| formula | symmetry | case | theory | result | observed |
|---|---|---|---|---|---|
| Na₂Cs₂PoTe | Imma | - | DFT-HSE06 | enthalpy of formation -1.09 eV atom⁻¹ | - |
| ThCr2Si2-type Co₂LaP₂ | - | under 6 GPa | vdW-DF2 | electronic density of states near the Fermi level (within about 0.2 eV) 0.776 states/eV per atom; spin polarisation of the electronic states near the Fermi level 33.79 %; maximum atom-resolved spin moment 0.420 μ_B | Co2LaP2 (I4/mmm): ordered moment 0.44 μB (for Co, by neutron diffraction, on a polycrystal) |